Computed values

LDA+U gives C20H8Br2Mn2O8S2 (P-1) (remark: doubtful) a conduction-band effective mass of 3.61 m₀. DFT-r2SCAN gives Li8SnPbO8 (#38) (on the lattice of Li8SnGeO8) a conduction-band effective mass of 0.62 m₀. rev-vdW-DF2 gives MgC2 (#136) a calculated bandgap energy of 2.5 eV. DFT-r2SCAN predicts that Ag3InP2O8 (C2/m) (-1.5% biaxial strain in the (001) plane) has a conduction-band effective mass of 0.47 m₀. MVS gives Au (Fm-3m) a spectral reflectance at 589 nm of 93.02 %, a refractive index at a wavelength of 589 nm of 0.208, an extinction coefficient at 589 nm of 3.236, a refractive index at a wavelength of 193 nm of 1.362 and an extinction coefficient at 193 nm of 1.200. Experiment gives it a refractive index of 0.23 (at 600 nm). RS-DDH gives Cs2Na3Br5 (#12) a calculated minimum direct band gap of 6.762 eV. DFT-PBEsol predicts that Sn4SSe2Te (P4/mmm) has a formation energy from the elements of -0.4 eV atom⁻¹. DFT-HSE06 predicts that InGa2AlAs4 (#111) has a calculated minimum direct band gap of 1.362 eV, an elastic stiffness constant C44 of 53.21 GPa, a Poisson's ratio νH in the Hill approximation of 0.269, a Vickers hardness HV from an empirical formula of 6.273 GPa, a speed of sound (longitudinal, polycrystalline) of 5.122 km/s and a polycrystalline shear wave velocity of 2.881 km/s. DFT-PBEsol predicts that CaH2 (#225) has a volume of 13 Å³ per atom. When CaH2 (Pnma) is measured, the volume is 11.98 Å³/atom (diffraction). rev-vdW-DF2 gives MoS2 (#186) a calculated bandgap energy of 0.0 eV. OFR2 gives Mn3Si (#223) (at 2 GPa) a net magnetization of 0.5 μB per atom. DFT-PBEsol predicts that Nb5Mo3 (#123) (remark: doubtful: it relaxed to a cell whose proportions differ from the given one's by over 8%) has an incompressibility of 217 GPa.